Q: What does HSE give for Ti2InN MAX phase?
A: The calculated band gap is 0.00 eV.
In the lab, it shows a band gap of 0 eV (Cr2AlC type, a metal, no gap).

Task: estimate the r²SCAN result for InTaN in Pmc21.
Answer: density 10.54 g/cm³, cohesive energy 5.90 eV/atom and states at Fermi level 0.22 per eV per atom

Q: What does r²SCAN give for Na3Sc2TiSe6 in P-3m1?
A: The formation energy is -1.69 eV/atom.

Q: What does r2SCAN+U give for vanadium dioxide(B)?
A: The calculated band gap is 0.00 eV.
When it is measured, the band gap is 0.6 eV (give or take 0.1, in a phase that strain holds, at an unstated temperature, by infrared spectroscopy and ellipsometry, on a twinned crystal).